Calculated properties

* VLi₈O₆ (#148), +2% (0001) biaxial strain, out-of-plane dimension fixed: SCAN (remark: doubtful) average DOS within approximately ±0.4 eV of the Fermi level 0.189 states/eV per atom, spin polarisation in the vicinity of the Fermi level 100 %
* NbOTe (#65): SevenNet-0 (machine-learned potential) Voigt–Reuss–Hill shear modulus 20.99 GPa, polycrystalline Young's modulus (Hill) 57.68 GPa
* BiAgNF (#156): rev-vdW-DF2 ρ 7.772 g/cm^3, avg. NN distance rNN 2.242 Å, a 3.465 Å, lattice constant c 7.189 Å, d_avg (Ag site to first-shell neighbours) 2.127 Å
* NiFe₇ (#187), uniaxially strained by -3% along [0001]: GGA-PBEsol V/N 9.8 Å³/atom
* ordered AlAs₀.₅Sb₀.₅ (#160): GGA-PBE me* 0.09 m0
* CrCl₃, two-dimensional structure, in-plane strain: +1%, biaxial: GGA-PBEsol E_vac − E_VBM 6.49 eV
* ZrHf₂Se₆, two-dimensional structure, in-plane strain: +1.5%, biaxial: SevenNet-l3i5 (machine-learned potential) total energy per atom referenced to zero strain 4.083 meV atom⁻¹, avg. in-plane σ2D (tension > 0) 1.024 N/m
* Ti₂SrBaO₆ (#225), uniaxially strained by -3% along [111]: HSE calculated min. direct gap 3.191 eV [experiment: Ti2SrBaO6 (alloy, Pm-3m): smallest direct gap = 3.96 eV (film, optical transmittance)]
* TlCsBr₃ (#221), uniaxially strained by -3% along [110]: PET-OMAD-S (machine-learned potential) V/N 37.1 Å³/atom
* rhombohedral perovskite NbKO₃: GGA-PBEsol (remark: doubtful: the result may have an error that comes from the set-up or the analysis) reciprocal of the direction-averaged inverse hole effective mass 1.428 m0
* SnIn₆Au₂ (#164), (0001) biaxial strain, ε = -1.2%: GGA-PBEsol (remark: doubtful) average DOS within approximately ±0.4 eV of the Fermi level 0.334 states/eV per atom, total energy per atom referenced to zero strain 2.028 meV atom⁻¹
* Hf₂SiGeTe₈ (#47): PET-OMat-S (machine-learned potential) wavenumber of the lowest-lying optical phonon at the Brillouin zone centre (negative if imaginary) -97.81 1/cm
* rocksalt ZrN: GGA-PBE elastic tensor component C44 116.1 GPa, VRH Poisson's ratio 0.255, polycrystalline longitudinal elastic wave velocity vl 7.906 km s⁻¹, vt (polycrystal) 4.535 km s⁻¹, elastic-constant Debye temperature TD 650.3 K [experiment: C44 = 138 GPa (rock salt), Poisson's ratio = 0.26, Debye temperature = 515 K (B1, calorimetric, computed per mole of metal atoms only, low-temperature specific heat)]
* In₆PAs₅ (#156): MACE-MPA-0 (machine-learned potential) formation energy from the elements -0.25 eV per atom
* TlAgScMg (#216): GGA-PBEsol D(EF) 0.381 states/eV per atom, average band velocity magnitude at EF 6.855 10⁵ m/s
* VZrSe₄ (#7), (001) biaxial strain, ε = +0.8%: LDA V/N 20.9 Å³/atom
* YLi₂ (#227): GGA-PBE average DOS within approximately ±0.2 eV of the Fermi level 0.928 states/eV per atom, Voigt–Reuss–Hill shear modulus 10.40 GPa, polycrystalline Young's modulus (Hill) 27.54 GPa, elastic tensor component C11 41.43 GPa, elastic tensor component C12 18.48 GPa, elastic tensor component C44 9.73 GPa
* Al₄Ba (#139), (001) biaxial strain, ε = +4.5%: SevenNet-l3i5 (machine-learned potential) total energy per atom referenced to zero strain 16.99 meV atom⁻¹, mean in-plane normal stress in the tension-positive convention 2.387 GPa
* NaMoCs₂F₆ (#225), (111) biaxial strain, ε = +2.4%: PET-OMat-S (machine-learned potential) wavenumber of the lowest-lying optical phonon at the Brillouin zone centre (negative if imaginary) 59.74 1/cm
* Ni₃Pt₃CoMn (#115), (001) biaxial strain, ε = -0.75%: GGA-PBEsol net spin moment 0.03 Bohr magnetons per atom
* SmNi2Zn2 (P4/nmm): GGA-PBE formation energy from the elements -0.32 eV per atom
* SnSrO₃ (#127): MACE-MPA-0 (machine-learned potential) V/N 13.7 Å³/atom [experiment: SnSrO3 (Pnma): volume = 13.07 Å³/atom (diffraction)]
* In2B3N5 (C2): LDA (remark: doubtful: it relaxed to a cell whose proportions differ from the given one's by over 8%) me* 0.54 m0
* SnOS (#198): MACE-MPA-0 (machine-learned potential) polycrystalline longitudinal elastic wave velocity vl 4.201 km s⁻¹, vt (polycrystal) 1.342 km s⁻¹, elastic-constant Debye temperature TD 180.7 K
* Hg₃SSeTe (#44): PET-OMat-S (machine-learned potential) formation energy from the elements 0.01 eV per atom
* PtAu (R-3m): LDA bulk modulus K 249 GPa
* ordered AlP₀.₅Sb₀.₅ (#160): PET-OMat-S (machine-learned potential) V/N 25.3 Å³/atom
* ordered Hf₀.₅Ti₀.₅O₂ (#11): GGA-PBE calculated bandgap 2.84 eV [experiment: Hf0.5Ti0.5O2 (orthorhombic, Pbcn): optical gap = 3.42 eV (film, as deposited, indirect allowed transition, XPS Hf:Ti 0.48:0.52, optical absorption)]
* AlGaInN₃ (#9), uniaxially strained by +0.8% along [010]: GGA-PBE calculated bandgap 1.55 eV
* AuS₂ (#69): LDA (remark: doubtful: it relaxed to a cell whose proportions differ from the given one's by over 8%) V/N 18.7 Å³/atom
* GeI₂, two-dimensional structure, with the lattice vectors of SnI₂: GGA-PBE electron affinity χ 4.50 eV
* HfSi₂N₄ (#6): GGA-PBEsol V/N 12.2 Å³/atom